Calculated properties

At the PBEsol level, Rh(111) with Zr in a quarter of its top layer (remark: the added element's arrangement is assumed) shows a work function of 4.69 eV.

At the LDA on rescaled PBEsol geometries level, the (301) surface of NiAl (space group Pm-3m) (unreconstructed, vicinal to Al-ended (100), lowest-energy edge termination in PBEsol at midway chemical potentials, whose least coordinated atom is Al with 8 neighbours, with 0.5 fewer Al atoms per period than the crystal and its terraces would have) (remark: not checked against measurements) shows a work function of 4.40 eV. Experimentally, NiAl (Pm-3m) has a work function of 4.8 eV (single crystal, (110) face).

According to LDA on rescaled PBEsol geometries, the (335) surface of NiSi2 (fluorite structure, unreconstructed, terrace ending in a whole Si-Ni-Si layer, vicinal to (111), lowest-energy edge termination in PBEsol at midway chemical potentials, whose least coordinated atom is Si with 5 neighbours, stoichiometric) (remark: not checked against measurements) has a work function of 4.98 eV.

According to r2SCAN+rVV10, Ru(0001) with Au in a quarter of its top layer (remark: the slab's magnetism may be an artefact; the added element's arrangement is assumed) has a work function of 5.20 eV.

At the optB88-vdW//rev-vdW-DF2 level, the orthorhombic Rh$_{2}$Si(1 1 1) surface (space group Pnma) (outer planes as cut: Si/Si/Rh/Rh at depths of 0.0/0.2/0.3/0.5 Å, axes: 5.5 × 3.9 × 7.4 Å) (remark: not checked against measurements) shows a work function of 4.83 eV.

According to PBEsol, the cubic Al(5 0 1) surface (space group Fm$\bar{3}$m) (unreconstructed (100) vicinal) (remark: not checked against measurements) has a work function of 4.26 eV. Measurements on Al (Fm-3m) find a work function of 4.25 eV.

According to optB88-vdW//rev-vdW-DF2, the (10-11) surface of WAl5 (space group P6322) (outer planes as cut: Al/W/Al/W at depths of 0.0/0.3/0.6/0.9 Å) (remark: not checked against measurements) has a work function of 4.46 eV.

At the PBEsol level, the cubic Ag(5 5 7) surface (space group Fm$\bar{3}$m) (unreconstructed (111) vicinal) (remark: not checked against measurements) shows a work function of 4.47 eV. Measurements on Ag (Fm-3m) find a work function of 4.26 eV (flagged relatively uncertain, photoemission).

At the rev-vdW-DF2 level, the hexagonal NbSi$_{2}$(10$\bar{1}$2) surface (space group P6$_{4}$22) (outer planes as cut: Nb/Nb/Si/Si at depths of 0.0/0.4/0.5/0.8 Å) (remark: not checked against measurements) shows a work function of 3.99 eV. Experiment gives NbSi2 (P6222) a work function of 4.19 eV (298 K).

At the r2SCAN+rVV10 level, the niobium (100) surface shows a work function of 3.64 eV.

At the RPBE on rescaled PBEsol geometries level, the (5 5 $\bar{1}$) face of cubic RuAl (space group Pm$\bar{3}$m) (unreconstructed vicinal with (110) terraces, minimum-energy edge termination in PBEsol with chemical potentials halfway between their limits, least coordinated site 7-coordinate Al, 0.5 extra Al per repeat compared with bulk and terraces) (remark: not checked against measurements) shows a work function of 4.54 eV.

According to rev-vdW-DF2, the orthorhombic ScSi(0 2 1) surface (space group Cmcm) (outer planes as cut: Si/Si/Sc/Sc at depths of 0.0/0.5/1.6/1.8 Å, axes: 4.0 × 9.9 × 3.7 Å) (remark: not checked against measurements) has a work function of 5.04 eV.